First-principles data

Cs2InSb2 [Pnma] was studied in r²SCAN+rVV10, where its formation energy equals -0.57 eV/atom.
Within HSE06, on the structure from r²SCAN+U, Mn6Ti5Ge7O30 [P-1] is found to have an electronic dielectric constant of 4.25.
Within r2SCAN, La2MgO4 [Cmce] is found to have a density of 6.32 g cm⁻³, a ΔE vs. competing phases of 35 meV per atom and a cohesive energy of the solid of 6.44 eV/atom.
Within r2SCAN, Sr2SiO4 [Pnma] is found to have a κL along a at room temperature (BTE, r2SCAN) of 4.39 W/(m·K), a phonon thermal conductivity along b at room temperature from r²SCAN Boltzmann transport calculations of 3.01 W/(m·K), a lattice thermal conductivity κL in the c direction at room temperature from the phonon BTE with the r2SCAN functional of 4.25 W/(m·K), a Λ50 at room temperature (phonon BTE, r2SCAN) of 41.7 nm, an isotope-pure κph at room temperature, averaged over directions (BTE, r2SCAN) of 3.94 W/(m·K) and a four-phonon scattering rate of heat-carrying phonons normalized to their total rate at room temperature (Boltzmann equation, r2SCAN functional) of 5.0 %.
Within Meep, on r²SCAN with the gap of HSE06, Ba4CaTiNb2O12 [Cm] is found to have an extinction ratio of the wire-grid polariser at a wavelength of 193 nm of 43.1 dB and a WGP transmittance at 193 nm of 27 %.
Within r2SCAN, Mg3TiO4 [Pm-3m] is found to have a cell volume per atom of 9.7 A^3/atom.
(NO2)B2F7 [C2] was studied in r²SCAN+rVV10, where its formation energy equals -2.25 eV/atom.
Within PBEsol, PbTa2O6 [Pnma] is found to have a net magnetization of 0.00 μ_B/atom.
AlNb4V3O16 [Pmm2] was studied in r²SCAN+U (remark: without LO-TO splitting), where its highest phonon wavenumber at q = 0 (without LO–TO splitting) equals 830 cm⁻¹.
PtGe2O6 [P-31m] was studied in HSE06, where its calculated E_gap equals 2.61 eV.
Within r2SCAN, Sc8Hf3TaN12 [C2/m] is found to have a cell volume per atom of 11.3 A^3/atom.
Within r2SCAN, the (21-31) face of Cu3WSbTe3 [R3m] is found to have a surface energy γ of 0.55 J/m2.
Experiment gives CuSCN (R3m) a band gap of 3.6 eV (beta, hexagonal (rhombohedral), powder, UV-visible absorption). Within HSE06, beta-CuSCN [R3m] is found to have a calculated E_gap of 3.53 eV.
When GaBO3 (R-3c) is measured, the volume is 8.53 Å³/atom (100 K, diffraction). calcite-type GaBO3 [R-3c] was studied in r2SCAN, where its cell volume per atom equals 8.6 A^3/atom.
Li6TaSe4Br3 [R3] was studied in r2SCAN, where its density equals 3.67 g cm⁻³, its ΔE vs. competing phases equals 6 meV per atom and its cohesive energy of the solid equals 3.67 eV/atom.
Within r²SCAN+U, the (10-10) face of NiCr2O7 [P63/m] is found to have a surface energy γ of 0.32 J/m2.
Within r2SCAN, the (110) surface of Be2Mn2Al3Rh5Se16 [P2/m] (remark: may be polar) is found to have a surface energy γ of 0.69 J/m2.
Ag2Bi4O7 [Cc] was studied in optB86b-vdW, where its calculated E_gap equals 1.22 eV.
Nb2GaN [P63/mmc] was studied in r2SCAN, where its bulk modulus equals 212 GPa.
Within r²SCAN, of the electrons alone, at long wavelengths, NaAgIn2O4 [P63/mmc] is found to have a linear birefringence of 0.184 and a refractive index n of 2.085.
Within r2SCAN, Sr3V3Mo4S14F3 [P-6] is found to have a formation energy of -1.68 eV/atom.
KVTeO6 [Cc] was studied in r²SCAN+U, where its shear modulus μ equals 75 GPa and its modulus of elasticity in tension equals 182 GPa.
AlIr2V3O12 [Imm2] was studied in r²SCAN+U, where its formation energy equals -2.04 eV/atom.
Within r2SCAN, LaTiN2 [Pnma] (wavelength: 5000, thickness: 10) is found to have a minimum plasma energy over polarizations of 1.82 eV, an intermediate principal plasma energy normalized to the largest of 0.93, a reflectivity R(λ = 5000 nm) of 79 %, a plasmonic quality factor −ε1/ε2 at 5000 nm of 0.56, a L* of 59 and an a* value of -2.
Within HSE06, YTaRu3OsSn2 [Pmm2] is found to have a calculated smallest direct band-gap energy Eg,dir of 0.49 eV.
Within HSE06, BiSe2 [C2/m] is found to have a calculated E_gap of 1.24 eV.
Within r²SCAN+rVV10, NaBi3S5 [C2/m] is found to have a frequency of the lowest-lying optical mode of -28 cm⁻¹ and a maximum zone-center phonon frequency with LO-TO splitting of 278 cm⁻¹.
The (101) face of Sr6CaBi2F10 [I4/mmm] was studied in r2SCAN, where its electron work function equals 2.33 eV.
Sr3SnO4 [I-43m] (carriers: holes) was studied in HSE06, where its minimum effective mass of holes over all directions at the HSE06 level equals 0.73 m_e, its largest principal hole effective mass (HSE06) equals 0.73 m_e, its assured m*_DOS,h (HSE06) equals 0.73 m_e, its valence band complexity factor Nv*K* from HSE06 equals 1.0, its assured p-type complexity factor at the HSE06 level equals 1.0 and its minimum same-k energy spacing between the topmost valence band and the next near the valence band maximum in HSE06 equals 1.46 eV.
Within r2SCAN, Ge2Te3 [P-31m] is found to have a shear modulus μ of 11 GPa and a modulus of elasticity in tension of 27 GPa.
Within r²SCAN+U with independent particles and r²SCAN+U's gap, where absorption reaches 1 per μm, SrMnO3 [Pm-3m] (remark: 0.46 eV above the gap) is found to have a photon energy at α = 1 × 10⁴ cm⁻¹ of 1.29 eV.
Within r2SCAN, NaAgF4 [I4/mcm] is found to have a formation energy of -1.89 eV/atom.